Computed values

AuIn4 in Ccce / DFT-PBE / lattice constant a: 6.415 Å / lattice constant b: 12.37 Å / lattice constant c: 6.531 Å / density: 8.412 g/cm³ / mean distance to the nearest neighbour: 2.897 Å / shortest distance between two atoms: 2.897 Å
ordered Mg₀.₂Zn₀.₈O in #160, Ga on the Zn site (site 4 of 4), 25% Ga doping / DFT-PBE / lattice constant a: 3.305 Å / lattice constant c: 40.03 Å / mean distance from the doped site to its 4 nearest neighbours: 1.995 Å / change in volume per atom: 2.680 %
ordered YCI₀.₅Br₀.₅, Cl on the Br site in a sheet, 1/4 substitution / DFT-PBE / lattice constant a: 3.842 Å / lattice constant b: 7.155 Å / height between the outermost atoms: 6.816 Å / mean distance from the doped site to its 3 nearest neighbours: 2.830 Å / change in area per atom: -0.550 %
ordered W₀.₇₅Mo₀.₂₅S₁.₂₅Se₀.₇₅ in #6 / rev-vdW-DF2 / lattice constant a: 5.566 Å / lattice constant b: 3.219 Å / lattice constant c: 12.74 Å / density: 7.598 g/cm³ / mean distance to the nearest neighbour: 2.445 Å / β of the conventional cell: 90.46 °
Ba₃HfTi₂O₉ in #35, P on the O site (next to 2 Hf), 1/18 substitution / DFT-PBEsol / lattice constant a: 5.642 Å / lattice constant b: 16.86 Å / lattice constant c: 4.545 Å / mean distance from the doped site to its 2 nearest neighbours: 2.492 Å / change in volume per atom: 8.520 %
cubic perovskite YAlO₃ / DFT-PBE / lattice constant a: 3.717 Å / density: 5.298 g/cm³ / mean distance to the nearest neighbour: 2.013 Å / mean distance from Y to its 12 nearest neighbours: 2.629 Å; vs expt.: YAlO3 (perovskite, Pnma): density = 5.35 g/cm³ (from unit-cell volume)
LaY₃O₆ in #156, Ca on the Y site (site 1 of 3), 1/12 substitution / DFT-r2SCAN / lattice constant a: 3.745 Å / lattice constant c: 11.79 Å / mean distance from the doped site to its 4 nearest neighbours: 2.314 Å / change in volume per atom: 0.448 %
ScBi₂AlO₆ in #146 / DFT-PBEsol / lattice constant a: 5.539 Å / lattice constant c: 13.81 Å
CrB-type BaPb in Cmcm / DFT-PBEsol / lattice constant a: 5.300 Å / lattice constant b: 12.64 Å / lattice constant c: 4.781 Å / density: 7.145 g/cm³ / mean distance to the nearest neighbour: 3.367 Å / shortest distance between two atoms: 3.097 Å; vs expt.: a = 5.29, b = 12.6, c = 4.78 Å (on the paper's own axes)
ordered In₀.₇₅Ga₀.₂₅P in #215 / DFT-PBEsol / lattice constant a: 5.767 Å / density: 4.657 g/cm³ / mean distance to the nearest neighbour: 2.443 Å / mean distance from P to its 4 nearest neighbours: 2.499 Å
ZrTa₂C₃ in #164, Ti on the Zr site, 1/4 substitution / DFT-r2SCAN / lattice constant a: 3.188 Å / lattice constant c: 7.825 Å / mean distance from the doped site to its 6 nearest neighbours: 2.260 Å / change in volume per atom: -1.712 %
Li3PS4 in I-42m / DFT-r2SCAN / lattice constant a: 5.566 Å / lattice constant c: 10.09 Å